Calculated properties

Compound	Symmetry	Case	Functional	Remark	Volume [Å³ per atom]	observed
ordered TiMoS2.5Te1.5	#156	+2.25% strain applied along the [1-100] axis	r²SCAN+D3(BJ)-ATM	-	21.7	-
AgAs2Ga3Te2	#115	-	DFT-r2SCAN	doubtful: two programs disagree under PBEsol	26.5	-
Al3N7Sc4	#160	-	DFT-HSE06	-	10.0	-
layered LiNbO2	-	+2% (10-10) biaxial strain	SOGGA	-	9.6	unstrained LiNbO2 (P63/mmc): volume = 9.66 Å³/atom (diffraction)
Be2Cd3STe4	#44	pressure: 8 GPa	DFT-r2SCAN	-	24.2	-
GaAl5P6	P-4m2	at 1 GPa	PET-OMat-S (machine-learned potential)	-	20.6	-
BiLa3S3	#12	-	DFT-HSE06	-	34.0	-
CdRh2	Fd-3m	-	DFT-HSE06	-	16.1	-
CoGaPdTi	#119	pressure: 4 GPa	PET-OMat-S (machine-learned potential)	-	13.5	-
FrBa2F5	I4/mmm	-	DFT-HSE06	-	24.0	-
AsLa3S2	#71	-	HSEsol	-	26.0	-
Pd2LiCd5	Cmmm	-	DFT-HSE06	doubtful: it relaxed to a cell whose proportions differ from the given one's by over 8%	18.1	-
CsLiPdF6	P312	-	SevenNet-0 (machine-learned potential)	-	18.2	-
LiSc3Pd4	Im-3m	-	DFT (LDA)	-	15.9	-
Bi2BrS4Sc	#12	-	DFT-PBEsol	doubtful: it relaxed to a cell whose proportions differ from the given one's by over 8%	23.0	-
ordered Mg0.6Hg0.4O	#166	-	DFT-r2SCAN	-	11.3	-
SrZnHgAl2	Cmcm	-	PET-OMAD-S (machine-learned potential)	-	21.4	-
Au2GeHgS2Te2	#5	-	MACE-MPA-0 (machine-learned potential)	doubtful: it relaxed to a cell whose proportions differ from the given one's by over 8%	29.7	-
ordered Cs0.75Rb0.25NaSe0.5Te0.5	#107	-	PET-MAD-S 1.6 (machine-learned potential)	-	36.0	-
Se2Sn	#166	-	r²SCAN+D3(BJ)	-	26.7	Se2Sn (P-3m1): volume = 25.74 Å³/atom (diffraction)
O2Ti	#12	-	vdW-DF-C09	-	11.6	O2Ti (P42/mnm): volume = 10.41 Å³/atom (diffraction)
Ca2S3Y	#164	+1.5% strain applied along the [0001] axis	r²SCAN+D3(BJ)	-	22.0	-
O6PbSSr	#149	-	DFT-r2SCAN	-	13.4	-
Mg2GaPN4	Pmn21	+0.8% biaxial strain in the (001) plane	DFT-PBEsol	-	11.1	-
ordered In0.25Ga0.25Al0.5P0.75Sb0.25	#8	-	DFT-HSE06	-	23.6	-
MgSiSr	#62	-	DFT-PBEsol	-	24.6	-
ordered Ti2Mg0.5Cd0.5	#65	-	DFT-HSE06	-	18.3	-
TiPd4	I4/m	-	EAM (force field)	-	15.5	-
BaSrF4	P4/mmm	1 + 1 superlattice	DFT-r2SCAN	-	17.9	-
GeLi2RaSe4	#121	+1.6% (001) biaxial strain	DFT-r2SCAN	-	27.4	-
BrH3S	#160	-3% strain applied along the [1-100] axis	optB88-vdW	-	15.4	-
Mg3MoP4	#31	+0.5% strain applied along the [100] axis	TM	-	23.3	-